We ran r²SCAN on Cu₃BiTe₄ [C2/m] and found that its atomic volume is 25.0 A^3/atom.

When NbPd2Al [P4/mmm] (at 4 GPa) is calculated with HISS, the atomic volume is 14.7 A^3/atom.

We ran optB88-vdW on NiSi2 [Fm-3m] and found that its atomic volume is 13.6 A^3/atom. When NiSi2 (Fm-3m) is measured, the volume is 13.17 Å³/atom (diffraction).

When In4Al3P6As [R3m] is calculated with r2SCAN+D3(BJ)-ATM, the atomic volume is 23.5 A^3/atom.

We ran PBEsol on La2BiAs [R-3m] and found that its atomic volume is 31.7 A^3/atom.

We ran PET-OMAD-S (machine-learned potential) on FeB [P-6m2] (biaxial ε∥ = +1.5%, (11-20) plane) and found that its atomic volume is 8.1 A^3/atom. In the lab, unstrained FeB (Pnma) shows a volume of 8.23 Å³/atom (300 K, diffraction).

When La₂YF₃Br₆ [C2/m] is calculated with rVV10, the atomic volume is 29.9 A^3/atom.

We ran HSE06 on BaSr₂Ga [P4/mmm] and found that its atomic volume is 44.5 A^3/atom.

We ran PBEsol on CeFeGe₃ [I4mm] (under uniaxial strain of -2% in the [001] direction) and found that its atomic volume is 17.4 A^3/atom.

When Ti₄AsSbBi₂ [P2/m] is calculated with HSE06, the atomic volume is 21.0 A^3/atom.

When B1 MgSe is calculated with PBEsol+D3, the atomic volume is 19.8 A^3/atom.

When Mg2TiZn6 [P6/mmm] is calculated with r2SCAN+D3(BJ)-ATM, the atomic volume is 15.5 A^3/atom.

We ran PET-OMAD-S (machine-learned potential) on cubic NiP₂ [Pa-3] and found that its atomic volume is 13.1 A^3/atom. Experimentally, NiP2 (C2/c) has a volume of 14.59 Å³/atom (diffraction).

We ran r2SCAN+rVV10 on NiRe2O8 [P-3m1] (+1% biaxial strain in the (0001) plane) and found that its atomic volume is 15.0 A^3/atom.

When CaCoMnGe₂ [I-4m2] (biaxial ε∥ = +1.5%, (001) plane) is calculated with PBEsol, the atomic volume is 16.4 A^3/atom.

We ran r2SCAN+D3(BJ) on Ag2ScInS4 [I-4] and found that its atomic volume is 24.0 A^3/atom.

We ran MACE-MPA-0 (machine-learned potential) on Ga₂Al₃S₈ [C2/m] and found that its atomic volume is 19.3 A^3/atom.

When Hf₃ZrBi₂P₂ [P3m1] is calculated with r2SCAN+SOC, the atomic volume is 21.4 A^3/atom.

When W₂Mo₄RuIr [Pmmm] is calculated with PET-OMAD-S (machine-learned potential), the atomic volume is 15.1 A^3/atom.

We ran PET-OMat-S (machine-learned potential) on Co₅IrNi₂Si₄ [I-42m] and found that its atomic volume is 12.7 A^3/atom.

We ran PBEsol on ordered LaAl₀.₅Ga₀.₅ [C2] and found that its atomic volume is 27.2 A^3/atom.

We ran PBEsol on YLu₃S₈ [P1] and found that its atomic volume is 21.2 A^3/atom.

When Ca₂AgSb [Fm-3m] is calculated with r²SCAN, the atomic volume is 26.8 A^3/atom.

When Hf₃TiCN₃ [Pmmm] is calculated with PBEsol, the atomic volume is 11.2 A^3/atom.